DFT results

Formula, Symmetry, Case, Theory, Remark, Result, measured
ordered In0.5Ga1.5O3, "Cm, No. 8", -, PBEsol, -, calculated largest E_g near the Fermi energy 1.557 eV; calculated energy of the lowest unoccupied state relative to the highest occupied state 1.557 eV, "In0.5Ga1.5O3 (alloy, monoclinic beta-Ga2O3 type (dominant), C2/m): band gap 4.55 eV (film)"
SnCSi22, P1, -, HSE06@PBE, -, calculated energy gap 0.97 eV, -
PdNiSi2, P21/m, -, LDA, -, B_0 188 GPa, -
InAlPAs, R3m, "neutral In vacancy, 28-atom cell", PBE, -, mean radial shift ⟨Δr⟩ of the defect's first neighbours (negative if inward) -0.362 angstrom; largest displacement magnitude among host-lattice atoms 0.537 angstrom, -
Mg2ClBr3, P2/m, -, PBE+D3, doubtful, m_h* (harmonic average over directions) 1.085 mₑ, -
α-GeSe, Pnma, "sheet, 3 layers", r2SCAN+rVV10, -, m_h* (harmonic average over directions) 0.302 mₑ, -
GeSi2N4, "P2_1/m, No. 11", -, PBE, -, calculated E_g (direct) 3.935 eV, -
rutile HfO2, P42/mnm, "(001) surface, 6.4 Å film", PBE, -, VBM depth below vacuum 6.46 eV, -
ZrTiN2, P-6m2, "(11-20) surface, 4.6 Å film", PBE, -, surface energy γ 2.39 J m-2, -
marcasite-type FeP2, Pnnm, -, r²SCAN, -, V/N 12.5 Å^3/atom, -
FeB-type TiSi, Pnma, "(010) surface, 5.5 Å film", PBE, -, vacuum work function 4.09 eV, -
(111) body-centered cubic W surface, -, 6.4 Å film, LDA, -, electronic density of states near the Fermi level (within about 0.2 eV) 0.948 states/eV per atom, -
(110) thortveitite-type Mg2As2O7 surface, -, 10.4 Å film, r²SCAN, -, calculated energy gap 4.33 eV, -
CoPdNi, P3m1, "(11-20) surface, 5.2 Å film", revPBE, -, electronic density of states near the Fermi level (within about 0.2 eV) 1.163 states/eV per atom; spin polarization near E_F -78.27 %; largest on-site spin moment 2.005 μ_B, -
BiPbSbO3S3, "P1, No. 1", -, LAK, -, m_h* (harmonic average over directions) 1.528 mₑ, -
wurtzite GaAs, "P6_3mc, No. 186", -, PBE, -, calculated E_g (direct) 0.385 eV, "GaAs (zincblende, F-43m): band gap 1.43 eV"